We ran r²SCAN on Ca2Pt3Zn in R-3m and found that its volume is 18.4 Å³ per atom.
We ran GGA-PBEsol on MgMoRu2 in P4/mmm and found that its volume is 14.6 Å³ per atom.
We ran r²SCAN on Ta4ZrNbW2Co4 in Amm2 and found that its volume is 15.2 Å³ per atom.
When HfPdAl2 in P4/mmm is calculated with HISS, the volume is 16.5 Å³ per atom.
When WHfNbO6 in P312 is calculated with r²SCAN, the volume is 11.5 Å³ per atom.
We ran PET-OMat-S (machine-learned potential) on Hf2VAu in P4/mmm and found that its volume is 18.7 Å³ per atom.
When Ag2CdGeS4 in I-4 is calculated with PET-OMat-S (machine-learned potential), the volume is 23.7 Å³ per atom.
When Sr2MnSnO6 in I4/m (+1.2% (001) biaxial strain) is calculated with GGA-PBEsol, the volume is 12.2 Å³ per atom.
We ran PET-MAD-S 1.6 (machine-learned potential) on MgRhZn in Pm (remark: doubtful) and found that its volume is 14.8 Å³ per atom.
We ran r2SCAN+rVV10 on Mo2CrS2Se4 in P3m1 (-1% (0001) biaxial strain) (remark: not the ground state; doubtful) and found that its volume is 19.4 Å³ per atom.
We ran PET-OMAD-S (machine-learned potential) on PbSi4C5 in I-4 and found that its volume is 11.6 Å³ per atom.
When CaMgSi2N4 in I-4 is calculated with r2SCAN+D4, the volume is 11.2 Å³ per atom.
We ran GGA-PBEsol on BaCd2O3 in Immm and found that its volume is 15.4 Å³ per atom.
Experimentally, unstrained Ti3Cu4 (I4/mmm) has a volume of 13.86 Å³/atom (diffraction). When Ti3Cu4 in I4/mmm (uniaxial strain ∥ [001]: +0.5%) is calculated with HSE, the volume is 13.9 Å³ per atom.
We ran r²SCAN on La2Pd2PBiO2 in P4mm (under an applied pressure of 2.5 GPa) and found that its volume is 19.2 Å³ per atom.
We ran PET-MAD-S 1.6 (machine-learned potential) on KBrCl2 in P63/mmc and found that its volume is 40.1 Å³ per atom.
We ran MACE-MPA-0 (machine-learned potential) on MgBeZnTe3 in Imm2 and found that its volume is 28.8 Å³ per atom.
When Y2CrN in R-3m (+1.5% (0001) biaxial strain) is calculated with HSE12s, the volume is 21.5 Å³ per atom.
We ran HISS on K2CuF2Br2 in C2/m and found that its volume is 22.8 Å³ per atom.
We ran PET-OMAD-S (machine-learned potential) on InGa3Sb3As in Cm and found that its volume is 28.5 Å³ per atom.
We ran r²SCAN on HfZr2ScGa4Sb4 in Imm2 and found that its volume is 21.8 Å³ per atom.
When GaAlWO6 in P-31c is calculated with BEEF-vdW, the volume is 10.3 Å³ per atom.
We ran GGA-PBEsol on TaNbGe in Fmmm and found that its volume is 16.6 Å³ per atom.
We ran r²SCAN on W2Al in P-3m1 and found that its volume is 15.5 Å³ per atom.